Computed values

formula & space group & case & method & volume [Å³/atom] & measured \\
\hline
antifluorite lithium selenide & #225 & uniaxial strain ε = +1.6% along [001] & GGA-PBE & 18.3 & unstrained Li2Se (Fm-3m): volume = 18.05 Å³/atom (diffraction) \\
rock-salt strontium telluride & #225 & - & GGA-PBEsol & 36.0 & - \\
zinc-blende SnSi & - & - & LDA & 26.2 & - \\
brucite MgH2O2 & - & ε_biax = +2% in the (0001) plane & LDA & 7.6 & unstrained MgH2O2 (P-3m1): volume = 8.15 Å³/atom (diffraction) \\
Li & Im-3m & -4.5% biaxial strain in the (001) plane & WC & 20.2 & unstrained Li (Im-3m): volume = 21.61 Å³/atom (293 K, diffraction) \\
HfTiC2 & P4/nmm & - & GGA-PBE & 11.5 & - \\
c-silicon & - & at p = 3 GPa & SCC-DFTB (tight binding) & 19.8 & Si (Fd-3m) at ambient pressure: volume = 20.02 Å³/atom (diffraction) \\
TiTaW2 & #99 & - & r²SCAN & 16.5 & - \\
Mo & Im-3m & at 2.5 GPa & LDA & 15.0 & Mo (Im-3m) at ambient pressure: volume = 15.58 Å³/atom (diffraction) \\
diyttrium carbide (Y2C) & #166 & at p = 4.5 GPa & PET-OMAD-S (machine-learned potential) & 20.5 & Y2C (R-3m) at ambient pressure: volume = 22.71 Å³/atom (diffraction) \\
WTi3 & #123 & - & r²SCAN & 16.7 & - \\
Al6P5N & P31m & - & GGA-PBEsol & 18.3 & - \\
BaSrAl8 & #65 & - & LDA & 21.7 & - \\
La3Cd2Hg & #164 & - & GGA-PBEsol & 28.6 & - \\
Cr & Im-3m & - & LDA & 10.9 & volume = 11.99 Å³/atom (diffraction) \\
LiAsCl6 & #148 & - & GGA-PBEsol & 22.1 & - \\
AlBNP & P3m1 & - & PW91 & 11.8 & - \\
gamma titanium aluminide & - & - & PW91 & 16.3 & - \\
YAlN2 & #156 & ε_biax = -2% in the (0001) plane & PET-OMat-S (machine-learned potential) & 14.2 & - \\
GaAl2P3 & #44 & - & PBEsol+D3(BJ) & 20.1 & - \\
ω-zirconium & #191 & - & SevenNet-l3i5 (machine-learned potential) & 22.9 & Zr (Im-3m): volume = 23.72 Å³/atom (diffraction) \\
TaN & P63/mmc & - & MACE-MPA-0 (machine-learned potential) & 10.9 & volume = 9.89 Å³/atom (diffraction) \\
MgCd2S3 & #156 & - & LDA & 23.1 & - \\
Ca3PCl3 & Pm-3m & - & GGA-PBEsol & 25.4 & volume = 26.22 Å³/atom (diffraction) \\